Simulation summary

r2SCAN+rVV10 run on Pt2BiTe (space group R-3m) finished: volume = 23.9 Å³/atom
GGA-PBEsol run on NaLi2Br3 (space group Cmc21) finished: formation energy = -1.52 eV/atom
r²SCAN run on NaWO3 (space group Im-3) finished: formation energy = -2.29 eV/atom
PBE+U run on ZnCr2Se4 (space group Fd-3m) (remark: without LO-TO splitting) finished: highest zone-center phonon frequency = 287 cm-1; vs measured: highest zone-centre phonon 300 cm⁻¹ (cubic normal spinel, single crystal, 295 K, infrared reflectivity)
HSE run on Li2B4O7 (space group I41cd) finished: calculated band gap = 7.76 eV; vs measured: optical gap 7.3 eV (absorption edge)
DD-RSH-CAM with spin-orbit coupling run on NaCl-type CsH finished: calculated excess of the least direct gap over the band gap by DD-RSH-CAM = 0.00 eV
GW (G0W0 from r2SCAN) run on LiIn2PS2 (space group P-4m2), start: r²SCAN finished: calculated band gap = 2.30 eV
r²SCAN run on ScAl3(BO3)4 (space group R32) finished: formation energy = -3.03 eV/atom
r²SCAN run on Th3ScSn3Bi (space group R3m) finished: volume = 31.6 Å³/atom
r²SCAN run on Ni3Be2Zn (space group Cmmm) finished: volume = 9.8 Å³/atom
r²SCAN run on RbRh2P2 (space group I4/mmm) finished: width of the hyperbolic range of photon energy = 0.34 eV, chroma C* = 10, lightness L* = 65, redness a* = 0.00, yellowness b* = -10, least plasma energy over polarisations = 0.96 eV
r²SCAN run on K2ScReO6 (space group R-3m) finished: static dielectric constant = 28.3
r²SCAN run on NaAlSi3O8 (space group Pc) finished: formation energy = -3.01 eV/atom; vs measured: NaAlSi3O8 (albite, P-1): formation enthalpy -3935 kJ/mol (298.15 K)
r2SCAN+rVV10 run on Rb2TlAgBr6 (space group P21/c) finished: volume = 32.2 Å³/atom
r²SCAN run on CsLiHfSe3 (space group Cmcm) finished: electronic permittivity = 6.12, lowest optical vibration at Γ = 34 cm⁻¹, highest vibration at Γ, with the longitudinal shift = 455 cm⁻¹, mean frequency of the polar vibrations = 45 cm⁻¹
r2SCAN, for one domain at 0 K run on Ac2Ge3O9 (space group I23) finished: size of the longitudinal piezoelectric coefficient d along c = 0.0 pC/N
r2SCAN+rVV10 run on SrAu2(SO4)4 (space group C2/c) (remark: without LO-TO splitting) finished: highest zone-center phonon frequency = 1374 cm-1
r²SCAN run on RbTa(PO4)2 (space group C2/c) finished: density = 3.97 g/cm³, energy above competing phases = -17 meV/atom, cohesive energy = 5.86 eV/atom
r2SCAN+U run on BeMnF4 (space group I-42m) finished: volume = 10.4 Å³/atom
HSE run on BeCN2 (space group Fmm2) finished: calculated least direct gap = 5.22 eV
r2SCAN+rVV10 run on PbAu2(CN)4 (space group I4/mmm) (remark: without LO-TO splitting) finished: highest zone-center phonon frequency = 2210 cm-1
r²SCAN run on LiMg2Sb (space group Fm-3m) finished: formation energy = -0.12 eV/atom
r²SCAN run on Sc2GaSe2F5 (space group I-4m2) finished: volume = 19.5 Å³/atom
r2SCAN, of the electrons alone, at long wavelengths run on LiPb2InS4 (space group C2/m) finished: birefringence = 0.240, refractive index = 3.007
QSGW run on LiBr3·2H2O (space group P2/m) finished: calculated band gap = 5.20 eV
scattering in proportion to the density of states in r2SCAN with spin-orbit coupling run on Na2AuBi (space group Cmcm), temperature: 600, doping: 19 finished: Seebeck coefficient with 10¹⁹ electrons per cm³ at 600 K, with scattering in proportion to the density of states = -235 μV/K, Seebeck coefficient with 10¹⁹ holes per cm³ at 600 K, with scattering in proportion to the density of states = 173 μV/K
r2SCAN+rVV10 run on Li3TaS4 (space group P-43m) finished: volume = 27.0 Å³/atom
optB86b-vdW run on Hg3HfTe2F6 (space group P-3m1) finished: formation energy = -2.08 eV/atom
r2SCAN, averaged at 300 K run on Ag4SiO4 (space group P42/n) finished: mean hole mass = 1.34 mₑ
r²SCAN run on Mg6SbPN2 (space group Fm-3m) finished: volume = 15.4 Å³/atom
HSE run on α-BaZr(PO4)2 (space group C2/m) finished: calculated band gap = 6.17 eV
DFT-LDA run on Sr2SnB6S12 (space group Cc) finished: volume = 19.9 Å³/atom